According to r2SCAN+rVV10, Al(NO3)2F in C2/c, no. 15 has a V/N of 12.4 A^3/atom.

According to r2SCAN meta-GGA, SrNiAg in P2_1/m, no. 11 (remark: the magnetic order is undecided) has a net magnetic moment μ of 0.21 μB/atom.

According to r2SCAN+U, Nb2VO4 in C2/m, no. 12 has a density of 6.04 g/cm^3 and an electronic density of states at the Fermi level N(EF) of 0.117 per eV per atom.

According to r2SCAN+U, Ti2TcO6 in P4_2/mnm, no. 136 has a largest local moment of 1.66 Bohr magnetons, a magnetic polarization J of 0.00 T and an energy of the lowest non-ferromagnetic order relative to the ferromagnetic state of -18.6 meV per magnetic atom.

According to r2SCAN meta-GGA, wurtzite CuH has a relative energy of the rock-salt structure of 138 meV per atom.

According to HSE06 hybrid DFT, Mg5Fe2O8 in P-3m1 has a calculated minimum direct energy gap of 2.93 eV.

According to r2SCAN meta-GGA, Mn2CoZn in P4/mmm has a net magnetic moment μ of 2.08 μB/atom.

At the r2SCAN meta-GGA level, AuInO2 in R-3m, no. 166 shows a shear modulus of 36 GPa and an E of 99 GPa.

According to r2SCAN meta-GGA, Y2IrO5 in P-1 (remark: the magnetic order is undecided) has a magnetic polarization J of 0.05 T and an energy of the lowest non-ferromagnetic order relative to the ferromagnetic state of 0.0 meV per magnetic atom.

According to HSE06 hybrid DFT, Ba4Sb2O9 in P2_1/c, no. 14 has a calculated minimum direct energy gap of 3.70 eV.

At the HSE06 hybrid DFT level, PrCuO3 in R-3c, no. 167 (remark: 4f moments left out) shows a net magnetic moment μ of 0.00 μB/atom.

At the r2SCAN+U level, K2Na4Co2O5 in P42/mnm shows a ΔEf of -1.41 eV/atom.

According to r2SCAN meta-GGA, Cs20P6TeCl14 in P-3, no. 147 has a net magnetic moment μ of 0.00 μB/atom.

According to diffusion Monte Carlo on cohesion (with LDA's fixed nodes, against r2SCAN), NaCl-type SrO has a DMC correction to E_coh of -0.06 eV/atom.

According to r2SCAN meta-GGA, GeSe in P2_13, no. 198 has a bulk modulus K of 15 GPa. As measured, GeSe (Pnma) has a bulk modulus of 37.9 GPa.

According to r2SCAN+U, YCrNbO6 in P4/nmm, no. 129 has a calculated Eg of 0.00 eV.